According to r2SCAN meta-GGA, Tl₂CeP₂S₇ [P2₁/c] has a unit cell dimension a of 9.557 Å, a lattice constant b of 6.769 Å, a lattice constant c of 20.687 Å and a β of 108.88 °.
In the lab, CuI (F-43m) shows a zone-centre TO phonon of 16.5 meV. At the PET-OMat, harmonic, on a structure that the potential relaxed and DFT didn't level, marshite (copper iodide) shows a long-wavelength transverse optical (TO) phonon frequency of 124 1/cm.
Experiment gives K2B6O10 (phase not stated) a formation enthalpy of -1107.4 kcal/mol (polycrystal, 298 K, solution calorimetry). According to BEEF-vdW, with its ensemble's spread, KB₃O₅ (potassium triborate) [P2₁/c] has a formation enthalpy of -2.41 eV/atom.
When ZnS2 (Pa-3) is measured, the band gap is 2.7 eV. At the r²SCAN with independent particles and HSE06's gap, where absorption reaches 1 per μm level, pyrite-type zinc disulfide (geometry: r2SCAN) (remark: by direct transitions alone, 0.65 eV above the indirect gap) shows a computed optical gap of 3.15 eV.
In the lab, SrTe (Fm-3m) shows a bulk modulus of 40 GPa (powder, high-pressure X-ray diffraction). According to PET-OMat, Reuss's bound at 300 K, on a structure that the potential relaxed and DFT didn't, B1 strontium telluride has an incompressibility of 31 GPa.
Experiment gives NiO (Fm-3m) a C44 of 105 GPa. At the DFT (PBE) level, bunsenite (nickel(II) oxide) shows an elastic modulus C33 of 337 GPa, an elastic modulus C44 of 57.9 GPa and an elastic modulus C66 of 57.9 GPa.
Experimentally, WOCl4 (I4) has a volume of 23.94 Å³/atom (diffraction). At the revTPSS level, WOCl₄ (tungsten(VI) oxytetrachloride) [I4] (remark: it relaxed far from the starting structure) shows an average volume per atom of 36.5 Å^3/atom.
In experiments on HoFeO3 (Pnma), a = 5.591, b = 7.602, c = 5.278 Å (diffraction, on the paper's own axes). According to revPBE+D3, orthorhombic holmium orthoferrite has a unit cell dimension a of 5.625 Å, a lattice constant b of 7.584 Å and a lattice constant c of 5.236 Å.
In experiments on AlO(OH) (Pnma), a = 9.421, b = 2.845, c = 4.401 Å (diffraction, on the paper's own axes). According to AM05, alpha-aluminium oxyhydroxide has a unit cell dimension a of 9.429 Å, a lattice constant b of 2.849 Å and a lattice constant c of 4.377 Å.
According to RPBE, orthorhombic potassium chlorate(VII) has an ε_inf of 2.01.
Measurements on CuInTe2 (I-42d) find a formation enthalpy of -107.1 kJ/mol, or -0.2775 eV/atom. According to DFT-LDA, CuInTe₂ (copper indium telluride) [I-42d] has a formation enthalpy of -0.21 eV/atom.
In experiments on Tm2ZnS4 (Pnma), the volume is 23.21 Å³/atom (diffraction). At the optB88-vdW level, Tm₂ZnS₄ [Pnma] shows an average volume per atom of 23.2 Å^3/atom.
According to PBE+U, h-holmium manganite (remark: 4f moments left out) has a magnetic moment per atom of 0.80 μB per atom.
At the HSE06 hybrid DFT level, ZnSc2S4 [Fd-3m] shows an average volume per atom of 20.7 Å^3/atom.
At the r²SCAN+D3 level, BaTe₄O₉ [C2/c] shows an ε_inf of 4.17.
At the r²SCAN0 level, orthorhombic gadolinium orthoferrite shows an elastic modulus C33 of 329 GPa, an elastic modulus C44 of 103 GPa and an elastic modulus C66 of 127 GPa.